In the lab, undoped CuInS2 (I-42d) shows a band gap of 1.53 eV (bulk). AK13 predicts that a substitutional Bi impurity at the Cu site (BiCu) in chalcopyrite copper indium sulfide (space group I4̄2d) (1 in 8) has a computed widest DOS gap near the Fermi level EF of 0.920 eV and a computed highest occupied to lowest unoccupied eigenvalue gap of 0.920 eV.

r2SCAN+D3(BJ) predicts that Sb substituting for O in Si2N2O (space group Cmc21) (25% Sb) has a computed widest DOS gap near the Fermi level EF of 2.422 eV and a computed highest occupied to lowest unoccupied eigenvalue gap of 0.717 eV.

HSE06 gives neutral Cd on the Zn site (CdZn) in CdZn₃S₃Te (space group R3m) (32-atom cell) a computed widest DOS gap near the Fermi level EF of 1.957 eV and a computed highest occupied to lowest unoccupied eigenvalue gap of 1.957 eV.

r2SCAN50 gives Rb₂As₂SSe₃ (space group P1) a computed widest DOS gap near the Fermi level EF of 4.596 eV and a computed highest occupied to lowest unoccupied eigenvalue gap of 4.596 eV.

PBE0 gives neutral Al on the As site (AlAs) (site 2 of 3) in Al₆PAs₅ (space group Cm) (36-atom cell) (remark: doubtful: differences from other cells or methods may come from unequal k-meshes, smearings or other settings) a computed widest DOS gap near the Fermi level EF of 1.694 eV, a computed highest occupied to lowest unoccupied eigenvalue gap of 1.694 eV, a M_tot per cell of 2 μB and a maximum spin magnetic moment on a single atom of 0.173 μB.

HSE12 predicts that a substitutional P impurity at the N site (PN) in Lu₂C₃N₆ (space group R32) (1 in 24) has a computed widest DOS gap near the Fermi level EF of 4.405 eV and a computed highest occupied to lowest unoccupied eigenvalue gap of 4.405 eV.

r2SCAN predicts that Mg₂CdZn₂Se₅ (space group I4̄m2) has a computed widest DOS gap near the Fermi level EF of 1.986 eV and a computed highest occupied to lowest unoccupied eigenvalue gap of 1.986 eV.

TM predicts that P substituting for S (site 3 of 3) in MgCd3S3Se (space group Pm) (1 in 12) has a computed widest DOS gap near the Fermi level EF of 1.319 eV and a computed highest occupied to lowest unoccupied eigenvalue gap of 0.000 eV.

DD-RSH-CAM gives neutral Se on the Te site (SeTe) (site 1 of 3) in Cd₈SeTe₇ (space group Fmm2) (32-atom cell) a computed widest DOS gap near the Fermi level EF of 1.457 eV and a computed highest occupied to lowest unoccupied eigenvalue gap of 1.457 eV.

In the lab, AgAlS2 (I-42d) shows a band gap of 3.19 eV (the energy of the direct band-edge exciton, at 300 K, by thermoreflectance spectroscopy, on a single crystal). PBEsol predicts that Te substituting for S (4-fold site) in AgAlS2 (space group P3m1) (2.78% Te) has a computed widest DOS gap near the Fermi level EF of 1.444 eV and a computed highest occupied to lowest unoccupied eigenvalue gap of 1.444 eV.

r2SCAN+rVV10 predicts that a substitutional Hg impurity at the Tl site (HgTl) in RbTlI₂ (space group R3m) (1 in 7) has a computed widest DOS gap near the Fermi level EF of 1.950 eV and a computed highest occupied to lowest unoccupied eigenvalue gap of 0.417 eV.

When WSSe (P3m1) is measured, the optical gap is 1.9 eV (film, 1 layer, 0 K, photoluminescence). HSEsol predicts that WSSe (space group Pm) has a computed widest DOS gap near the Fermi level EF of 1.363 eV and a computed highest occupied to lowest unoccupied eigenvalue gap of 1.363 eV.

GW (G0W0 from HSE06) gives neutral Ba on the Cd site (BaCd) in Ba₂CdH₆ (space group I4/mmm) (36-atom cell) a computed widest DOS gap near the Fermi level EF of 2.688 eV and a computed highest occupied to lowest unoccupied eigenvalue gap of 2.688 eV.

r2SCAN predicts that a substitutional Te impurity at the As site (TeAs) in Cd₂Ge₂P₃As (space group C2) (1 in 4) has a computed widest DOS gap near the Fermi level EF of 0.790 eV and a computed highest occupied to lowest unoccupied eigenvalue gap of 0.000 eV.

r2SCAN predicts that SrGeP2O8 (space group C2/m) has a computed widest DOS gap near the Fermi level EF of 5.264 eV and a computed highest occupied to lowest unoccupied eigenvalue gap of 5.264 eV.

As measured, undoped Gd2Ti2O7 (cubic pyrochlore, Fd-3m) has a band gap of 3.5 eV. HSE06 gives a substitutional Sr impurity at the Gd site (SrGd) in gadolinium titanate pyrochlore (1 in 8) a computed widest DOS gap near the Fermi level EF of 4.134 eV, a computed highest occupied to lowest unoccupied eigenvalue gap of 0.000 eV, a M_tot per cell of 48 μB and a maximum spin magnetic moment on a single atom of 6.840 μB.

PBEsol gives the neutral O interstitial (Oᵢ) in NaInTiF₆ (space group P312) (27-atom cell) a computed widest DOS gap near the Fermi level EF of 2.584 eV and a computed highest occupied to lowest unoccupied eigenvalue gap of 2.584 eV.

Experimentally, undoped CuAlTe2 (I-42d) has a band gap of 2.06 eV. HSE06 predicts that a substitutional Ge impurity at the Te site (GeTe) in chalcopyrite copper aluminum ditelluride (25% Ge) has a computed widest DOS gap near the Fermi level EF of 1.419 eV and a computed highest occupied to lowest unoccupied eigenvalue gap of 1.419 eV.

DD-RSH-CAM gives a neutral As interstitial (Asᵢ) in ferric arsenate (space group C2) (24-atom cell) (remark: doubtful) a computed widest DOS gap near the Fermi level EF of 3.838 eV.

r2SCANh predicts that a substitutional Tl impurity at the In site (TlIn) in weberite-type MgAg₂InF₇ (1 in 4) has a computed widest DOS gap near the Fermi level EF of 2.539 eV and a computed highest occupied to lowest unoccupied eigenvalue gap of 2.539 eV.

PBEsol predicts that thallium(I) orthoborate (space group P6₃/m) has a computed widest DOS gap near the Fermi level EF of 1.219 eV and a computed highest occupied to lowest unoccupied eigenvalue gap of 1.219 eV.

HISS gives a neutral As-on-Ga antisite (site 3 of 3) in Ga3Al4P2As5 (space group R3m) (56-atom cell) a computed widest DOS gap near the Fermi level EF of 0.444 eV and a computed highest occupied to lowest unoccupied eigenvalue gap of 0.444 eV.

In experiments on undoped RbEuAsS3 (P21/c), the band gap is 2.0 eV. HSE06 predicts that a neutral Rb interstitial (Rbᵢ) in RbEuAsS₃ (space group P2₁/c) (24-atom cell) has a computed widest DOS gap near the Fermi level EF of 1.173 eV, a computed highest occupied to lowest unoccupied eigenvalue gap of 0.610 eV, a M_tot per cell of 27 μB and a maximum spin magnetic moment on a single atom of 6.893 μB.

GW (G0W0 from HSE06) predicts that a neutral P-on-As antisite (site 4 of 4) in InGa6P3As4 (space group P1) (28-atom cell) has a computed widest DOS gap near the Fermi level EF of 1.619 eV and a computed highest occupied to lowest unoccupied eigenvalue gap of 1.619 eV.

When CaF2 (Fm-3m) is measured, the band gap is 11.8 eV. PBEsol0 gives α-calcium fluoride a computed widest DOS gap near the Fermi level EF of 10.03 eV and a computed highest occupied to lowest unoccupied eigenvalue gap of 10.03 eV.

HSE06 predicts that TlMnAlF₆ (space group P312) has a computed widest DOS gap near the Fermi level EF of 5.370 eV, a computed highest occupied to lowest unoccupied eigenvalue gap of 5.370 eV and a maximum spin magnetic moment on a single atom of 4.475 μB.

LDA predicts that a neutral missing Cd atom (VCd) (site 6 of 8) in Cd₈SSe₇ (space group P3m1) (48-atom cell) (remark: doubtful: the moment doesn't fit the electron count, so bands are partly filled on this k-mesh) has a computed widest DOS gap near the Fermi level EF of 0.211 eV and a computed highest occupied to lowest unoccupied eigenvalue gap of 0.000 eV.

HSE06 gives a neutral P vacancy (site 1 of 2) in Al4NP3 (space group Amm2) (32-atom cell) a computed widest DOS gap near the Fermi level EF of 0.553 eV and a computed highest occupied to lowest unoccupied eigenvalue gap of 0.000 eV.

HSE06 predicts that a substitutional Pb impurity at the Al site (PbAl) (next to 4 P) in Al₄P₃As (space group Pmm2) (1 in 16) (remark: doubtful: the run may have ended in a false, metastable or unconverged electronic or spin state) has a computed widest DOS gap near the Fermi level EF of 1.321 eV, a computed highest occupied to lowest unoccupied eigenvalue gap of 0.000 eV, a M_tot per cell of 0.500 μB and a maximum spin magnetic moment on a single atom of 0.060 μB.

HLE16 predicts that a neutral missing Te atom (VTe) in a sheet of SnTeS₄ (36-atom cell) has a computed widest DOS gap near the Fermi level EF of 1.170 eV and a computed highest occupied to lowest unoccupied eigenvalue gap of 0.064 eV.

HSE06 gives a substitutional Zn impurity at the Mg site (ZnMg) in Mg₂TeO₅ (space group C2/c) (1 in 12) a computed widest DOS gap near the Fermi level EF of 4.396 eV and a computed highest occupied to lowest unoccupied eigenvalue gap of 4.396 eV.

HSE06 predicts that a neutral missing Ta atom (VTa) in Bi₃TaO₇ (space group C222₁) (44-atom cell) has a computed widest DOS gap near the Fermi level EF of 1.513 eV, a computed highest occupied to lowest unoccupied eigenvalue gap of 0.000 eV, a M_tot per cell of 1 μB and a maximum spin magnetic moment on a single atom of 0.181 μB.